Formula	Symmetry	Functional	Result	measured
BaHg$_{2}$P$_{2}$	I4$_{1}$/amd	HSE06	theoretical band gap 1.20 eV	-
LiO$_{3}$Ru	R$\bar{3}$	r²SCAN	magnetisation μ0M in r2SCAN 0.00 T	-
NaClO4	I-4	PBE	volume 19.4 Å³/atom	NaClO4 (Cmcm): volume 13.58 Å³/atom (diffraction)
BBaClO$_{2}$	P2$_{1}$	optB86b-vdW	theoretical band gap 5.43 eV	-
Co$_{7}$Ga	P$\bar{6}$m2	r²SCAN	density 9.08 g/cm³; energy above competing phases 54 meV/atom; cohesive energy 4.48 eV/atom; states at Fermi level 0.76 per eV per atom	-
Li2MoO2	Immm	r2SCAN+U	net moment 0.00 μB/atom	-
hexagonal GaInO$_{3}$	P6$_{3}$/mmc	HSE06	theoretical least direct gap 3.54 eV; density 6.73 g/cm³; energy above competing phases 0 meV/atom	GaInO3 (β-Ga2O3 type, C2/m): band gap 3.3 eV (approximate)
Br$_{6}$Hg$_{2}$Ta	P$\bar{1}$	r2SCAN+rVV10	density 6.54 g/cm³	-